{"formula": "RuCo5Cu2", "sg": "P-6m2", "xc": "PET-OMat-S (machine-learned potential)", "formation energy [eV per atom]": 0.13}
{"formula": "Be2CdSe3", "sg": "No. 43", "case": "(010) surface, thickness t = 5.8 Å", "xc": "PBEsol+D3", "remark": "doubtful: it includes the strain energy of another functional's geometry", "surface energy [J/m²]": 0.80}
{"formula": "VPd2", "sg": "No. 71", "case": "(100) surface, thickness t = 12.1 Å", "xc": "HISS", "remark": "doubtful: it includes the strain energy of another functional's geometry", "surface energy [J/m²]": 1.82}
{"formula": "Y6MoSb2", "sg": "No. 189", "case": "(10-10) surface, thickness t = 21.0 Å", "xc": "GGA-PBEsol", "work function [eV]": 3.04}
{"formula": "rhodium(III) oxide(II)", "case": "(010) surface, thickness t = 10.3 Å", "xc": "vdW-DF3-opt2", "work function [eV]": 5.79}
{"formula": "LiCu2TaSe4", "sg": "P-42m", "case": "Hf substituting for Ta, 1 in 4", "xc": "HSE06", "theoretical widest gap near the Fermi level [eV]": 2.339, "theoretical gap between filled and empty levels [eV]": 0.000}
{"formula": "Mn8Si", "sg": "No. 139", "xc": "r²SCAN", "density of states within about 0.4 eV of the Fermi level [states/eV per atom]": 1.136}
{"formula": "Sc3AuGa2", "sg": "No. 123", "case": "(110) surface, thickness t = 7.2 Å", "xc": "HSE06", "theoretical band gap [eV]": 0.00}
{"formula": "In2Sn5", "sg": "No. 71", "case": "(100) surface, thickness t = 6.7 Å", "xc": "HSE06", "theoretical band gap [eV]": 0.00}
{"formula": "open-framework silicon (Si24)", "case": "Zn_Si (site 1 of 3), 1/60 substitution", "xc": "optB86b-vdW", "remark": "doubtful: it includes the strain energy of another functional's geometry", "substitution energy [eV]": 1.90}
{"formula": "ZnN6", "sg": "C2", "case": "Tl substituting for Zn, 1 in 4", "xc": "AM05", "net spin moment of the cell [μB]": 0.974, "largest spin moment on one atom [μB]": 0.219}
{"formula": "Hf4CN2", "sg": "No. 119", "case": "Cl_N (site 1 of 2), 1/10 substitution", "xc": "revTPSS", "remark": "doubtful: it includes the strain energy of another functional's geometry", "substitution energy [eV]": 3.57}
{"formula": "Sr3MgAl8", "sg": "R3m", "case": "neutral Mg vacancy, 48-atom cell", "xc": "HSE06", "density of states within about 0.4 eV of the Fermi level [states/eV per atom]": 0.450}
{"formula": "Ti2Se3", "sg": "No. 163", "case": "V_Ti^{0} (site 1 of 3), 40 atoms/cell", "xc": "GGA-PBEsol", "density of states within about 0.4 eV of the Fermi level [states/eV per atom]": 0.569}
{"formula": "Sc3CuAl2", "sg": "No. 123", "xc": "HSE12s", "theoretical band gap [eV]": 0.00}
{"formula": "Co3Si", "sg": "P63/mmc", "case": "V substituting for Si, 1 in 6", "xc": "optB88-vdW", "density of states within about 0.4 eV of the Fermi level [states/eV per atom]": 1.261}
{"formula": "K2PtTe2", "sg": "No. 71", "xc": "HSE06", "volume [Å³ per atom]": 33.0}
{"formula": "MgScNO", "sg": "No. 123", "xc": "HSE06", "elastic constant C44 [GPa]": 163.6, "Poisson's ratio (Hill average)": 0.192, "longitudinal speed of sound in a polycrystal [km/s]": 9.941, "transverse speed of sound in a polycrystal [km/s]": 6.140, "elastic Debye temperature [K]": 920.2}
{"formula": "inverse Heusler Fe2CoSi", "xc": "GGA-PBEsol", "lattice constant a [Å]": 5.533, "density [g/cm³]": 7.794, "mean distance to the nearest neighbour [Å]": 2.396, "mean distance from Fe to its 8 nearest neighbours [Å]": 2.396, "measured": "a = 5.64 Å (polycrystal, 295 K, powder X-ray diffraction)"}
{"formula": "Ca2GeSiN4", "sg": "No. 82", "case": "Ga_Si, 1/4 substitution", "xc": "r²SCAN", "net spin moment of the cell [μB]": 1, "largest spin moment on one atom [μB]": 0.124}
{"formula": "InSiS3", "sg": "No. 162", "case": "atomically thin sheet, 3 layers thick", "xc": "HSE06+D3", "ionization energy [eV]": 6.84}
{"formula": "CoPt6Sn", "sg": "P4/mmm", "case": "neutral Sn vacancy, 32-atom cell, from the pure elements", "xc": "GGA-PBEsol", "formation energy [eV]": 2.47}
{"formula": "In4P3Sb", "sg": "No. 1", "case": "V_In^{0} (site 3 of 4), supercell size: 32 atoms, reference: pure elements", "xc": "AM05", "remark": "doubtful: it includes the strain energy of another functional's geometry", "formation energy [eV]": 2.36}
{"formula": "Ta3W5", "sg": "No. 229", "case": "Nb_Ta, 1/12 substitution", "xc": "r²SCAN+SOC", "remark": "doubtful: it includes the strain energy of another functional's geometry", "substitution energy [eV]": 0.15}